Simulation summary

Formula, Symmetry, System, observed, Method, Remark, Result
trigonal HfSiC2, P3m1, on the lattice of TiSiC2, -, r²SCAN, -, nearest-neighbor distance averaged over all atoms 1.880 Å; mean distance d_avg of the 4 nearest atoms from the Hf site 2.046 Å
cubic ZrSc3Ru4, Im-3m, -, -, GGA-PBEsol, -, cell volume per atom 16.1 Å³ per atom
γ-CuI, F-43m, -, "electron mass = 0.3 m_e (γ, zincblende)", r2SCAN+D3(BJ), -, electron effective mass 0.18 m_0
zinc-blende AlN, -, -, band gap = 5.34 eV (zincblende), HSE06@PBE, -, theoretical band gap 4.61 eV
YAlN2, P3m1, -2% biaxial strain in the (0001) plane, -, rSCAN, -, electron effective mass 0.28 m_0
tetragonal HgGa2Se4, I-4, on the lattice of HgGa2S4, -, GGA-PBEsol, -, nearest-neighbor distance averaged over all atoms 2.401 Å; mean distance d_avg of the 3 nearest atoms from the Se site 2.446 Å
tetragonal HfSnTiN3, I4mm, -, -, PET-OMat-S (machine-learned potential), -, cell volume per atom 12.0 Å³ per atom
cubic AlB3N4, P-43m, -, -, GW (G₀W₀@PBEsol), -, theoretical minimum vertical band gap 5.140 eV
rhombohedral ordered Si0.5Ge0.5, R-3m, -, -, GGA-PBEsol, -, cell volume per atom 21.3 Å³ per atom
TiAg2Al, P4mm, -, -, EAM (force field), -, elastic stiffness c44 35.76 GPa; Hill-averaged Poisson ratio 0.366; polycrystalline longitudinal elastic wave velocity vl 4.168 km/s; transverse wave speed cT in a polycrystalline solid 1.915 km/s; Debye temperature derived from elastic moduli 248.4 K
La2O2Se, P-3m1, +2.25% uniaxial strain along [0001], unstrained La2O2Se (P-3m1): volume = 20.44 Å³/atom (diffraction), GGA-PBEsol, -, cell volume per atom 20.3 Å³ per atom
hcp Pb, P63/mmc, -, -, WC, doubtful: it includes the strain energy of another functional's geometry, total energy with respect to the face-centered cubic phase 17.52 meV/atom
BaGe, Cmcm, -, -, GGA-PBEsol, doubtful, avg. Fermi velocity vF 3.157 10⁵ m/s; intraband plasma frequency ωp (isotropic average) 2.036 eV; direction-averaged ρλ 51.47 10⁻¹⁶ Ω m²
tetragonal Sc2BiSb, P4/mmm, -, -, GGA-PBEsol, -, G_VRH 34.29 GPa; Young's modulus (Voigt–Reuss–Hill average) 88.06 GPa; highest Γ-point phonon frequency of the simulation cell 212.2 1/cm; formation energy referenced to the Fm-3m phases of ScSb and ScBi 5.154 meV/atom; Hill-averaged Poisson ratio 0.284; polycrystalline longitudinal elastic wave velocity vl 4.063 km/s
tetragonal Ga2AlP3, I-4m2, -, -, HSE06@PBE, -, theoretical band gap 2.28 eV
WC-type NbN, P-6m2, "+2% biaxial strain in the (11-20) plane, other dimensions held", unstrained NbN (phase not stated): electron–phonon coupling constant = 0.95 (femtosecond pump-probe reflectivity), GGA-PBEsol, doubtful, dimensionless electron–phonon coupling λel-ph 0.093; 300 K electron mean free path 23.22 nm